First-principles data

crystal, space group, case, method, remark, static dielectric constant ε0, experimental value
GaSnO3, P-31m, -, PBEsol, -, 12.4, -
ordered Cs0.5Na0.5TaO3, Amm2, -, PBEsol, -, 256.2, -
RbUO3Cl, P21/m, +2% uniaxial strain along [100], PBEsol, -, 11.0, -
ordered Rb0.5K0.5PbP, P3m1, -, PBEsol, doubtful, 13.4, -
Li3AgH4Se4, P2, -, PBEsol, -, 6.2, -
CsMg3CdP3, Pmm2, -, PBEsol, -, 14.7, -
lithium aluminum telluride (LiAlTe2), I-42d, -, PBEsol, -, 8.4, -
CaTiIrAl, F-43m, -, N12, doubtful, 46.7, -
LiF2H, R-3m, +1.5% biaxial strain in the (11-20) plane, PBEsol, -, 7.9, -
Sr4ZnCdSn4O2S12, P-4, -, PBEsol, -, 9.9, -
Li2ZnTi3O8, P213, -0.8% biaxial strain in the (001) plane, r2SCAN, -, 28.2, "unstrained Li2ZnTi3O8 (alloy, P4332): static permittivity 26.8 (Hakki-Coleman microwave resonator)"
anatase titanium dioxide, -, -2% biaxial strain in the (001) plane, PBEsol, -, 36.2, "unstrained TiO2 (anatase, I41/amd): static permittivity 31 (298 K, at 1 MHz)"